Calculations on Sc6CSb in R-3, #148 with MACE-MPA-0 (machine-learned potential) (remark: doubtful; without LO-TO splitting) yield a highest zone-center phonon of 433 cm⁻¹.
With Stillinger-Weber (force field), we obtain for ordered CdSe0.5Te0.5 in P-4m2, #115 (uniaxial ε_[100] = +3%, ε_⊥ = 0) (remark: without LO-TO splitting) a highest zone-center phonon of 236 cm⁻¹.
With PET-OMat-S (machine-learned potential), we obtain for CdIrLi2 in I4/mmm (remark: without LO-TO splitting) a highest zone-center phonon of 410 cm⁻¹.
Calculations on LaCoPb2 in Cmcm, #63 with PET-OMat-S (machine-learned potential) (remark: without LO-TO splitting) yield a highest zone-center phonon of 222 cm⁻¹.
Calculations on W2Mo3Ni in Pmmm, #47 with PET-OMat-S (machine-learned potential) (remark: without LO-TO splitting) yield a highest zone-center phonon of 234 cm⁻¹.
Calculations on LaAu2SbAs in P4/nmm, #129 with DFT (PBEsol) (remark: without LO-TO splitting) yield a highest zone-center phonon of 191 cm⁻¹.
Calculations on Mg3PtGa3Ge2 in P-62m, #189 with PET-MAD-S 1.6 (machine-learned potential) (remark: without LO-TO splitting) yield a highest zone-center phonon of 232 cm⁻¹.
With r²SCAN+D3(BJ), we obtain for C9H6FeO8 in P-1, #2 (remark: without LO-TO splitting) a highest zone-center phonon of 3188 cm⁻¹.
With MACE-MPA-0 (machine-learned potential), we obtain for Ca2RuAgO6 in R3, #146 (remark: without LO-TO splitting) a highest zone-center phonon of 641 cm⁻¹.
With r2SCAN meta-GGA, we obtain for CaLaAuCd in F-43m (remark: without LO-TO splitting) a highest zone-center phonon of 166 cm⁻¹.
With EAM (force field), we obtain for CoNiAl2 in Fm-3m, #225 (remark: without LO-TO splitting) a highest zone-center phonon of 283 cm⁻¹.
With rigid-ion Morse (force field), we obtain for LiNbO3-type magnesium titanate in R3c, #161 (remark: without LO-TO splitting) a highest zone-center phonon of 822 cm⁻¹. In experiments on MgTiO3 (R-3), the highest zone-centre phonon is 714 cm⁻¹ (powder, 293 K, Raman spectroscopy).
Calculations on CuNb2O6 in C2/m with DFT (PBEsol) (remark: not the ground state; without LO-TO splitting) yield a highest zone-center phonon of 840 cm⁻¹.
Calculations on SrMgAg2In2 in P-3m1, #164 with PET-OMat-S (machine-learned potential) (remark: without LO-TO splitting) yield a highest zone-center phonon of 171 cm⁻¹.
Calculations on V4PbSiN2 in P2/m, #10 with r2SCAN meta-GGA (remark: without LO-TO splitting) yield a highest zone-center phonon of 698 cm⁻¹.
Calculations on AgCd2InS4 in I-42m, #121 with r2SCAN meta-GGA (remark: without LO-TO splitting) yield a highest zone-center phonon of 313 cm⁻¹.